CH7F5N4Zr (Pnma): theory against experiment

Volume: expt.: 10.17 Å³/atom (200 K, diffraction); 10.30 Å³/atom (295 K, diffraction); 10.27 Å³/atom (283 K, diffraction) | calculated: r2SCAN+rVV10 9.8 Å³/atom